First-principles data

DFT (r2SCAN) run on ordered Mg0.2Zn0.8O (No. 139), (100)-plane biaxial strain: +1.5% finished: energy relative to the unstrained cell = 4.636 meV/atom, mean in-plane stress, positive in tension = 4.961 GPa
DFT (LDA) run on Al8AuPt3 (No. 221) finished: theoretical band gap = 0.00 eV
WC run on CuSn (No. 166) (remark: doubtful) finished: mean Fermi velocity = 12.29 10⁵ m/s
DFT (PBEsol) run on AgAl7 (P4/mmm) finished: bulk modulus = 87 GPa
HISS run on AlAs4GaMgSn (No. 82), under an applied pressure of 1 GPa finished: lowest optical phonon at the zone centre (negative if imaginary) = 81.22 cm⁻¹
GFN1-xTB (tight binding) run on 8H-carborundum, uniaxial strain ∥ [0001]: -1.5% finished: volume = 11.2 Å³/atom [lab value: unstrained SiC (8-layer polytype, P63mc): volume 10.34 Å³/atom (diffraction)]
DFT (PBEsol) run on AgN2P (No. 122) finished: volume = 10.9 Å³/atom
DFT (PBEsol) run on Au2OS3Y2 (No. 6) finished: mean electronic relative permittivity = 7.604, long-wavelength refractive index (mean over directions) = 2.758
hybrid DFT (HSE06) run on Pt2Mo-type Ni2V, uniaxial strain ∥ [001]: +1% finished: density of states within about 0.2 eV of the Fermi level = 0.597 states/eV per atom, mean Fermi velocity = 5.018 10⁵ m/s, energy relative to the unstrained cell = 0.815 meV/atom, uniaxial stress, positive in tension = 2.411 GPa
DFT (PBEsol) run on Sc2AsSe (P63/mmc) finished: resistivity at 300 K = 24.8 μΩ cm
GW (G0W0@PBEsol) run on ordered ZnS0.2Se0.8 (No. 160), (11-20)-plane biaxial strain: -1.2% finished: theoretical band gap = 2.48 eV [lab value: ZnS0.2Se0.8 (P63mc): band gap 2.84 eV (nanostructure, UV-vis absorption edge)]
DFT (PBEsol) run on Ga2TeSe (P4mm) finished: elastic constant C13 = 33.25 GPa, elastic constant C33 = 51.47 GPa, elastic constant C44 = 11.81 GPa, Drude plasma energy (mean over directions) = 6.418 eV, Drude plasma energy (in the basal plane) = 7.178 eV, Drude plasma energy (along c) = 4.530 eV
MACE-MPA-0 (machine-learned potential) run on AsGa6N2P3 (No. 156), (0001)-plane biaxial strain: +3% finished: energy relative to the unstrained cell = 14.89 meV/atom, mean in-plane stress, positive in tension = 4.146 GPa
DFT (PBEsol) run on Sc3CoAl3Si2 (P-62m) finished: density of states within about 0.4 eV of the Fermi level = 0.356 states/eV per atom, shear modulus (Hill average) = 89.34 GPa, Young's modulus (Hill average) = 212.9 GPa, elastic constant C11 = 217.2 GPa, elastic constant C12 = 56.26 GPa, elastic constant C13 = 70.47 GPa
PBEsol+DMFT run on Ca2H6Ru (No. 225) finished: largest lasting moment of a d shell in the paramagnet = 0.000 μB, largest instantaneous moment of a d shell = 1.194 μB
optB88-vdW run on ordered Y2Hf0.5Zr0.5N3 (No. 12) (remark: doubtful: it includes the strain energy of another functional's geometry) finished: energy of mixing from Y2HfN3 and Y2ZrN3 in the Immm structure = -0.674 meV/atom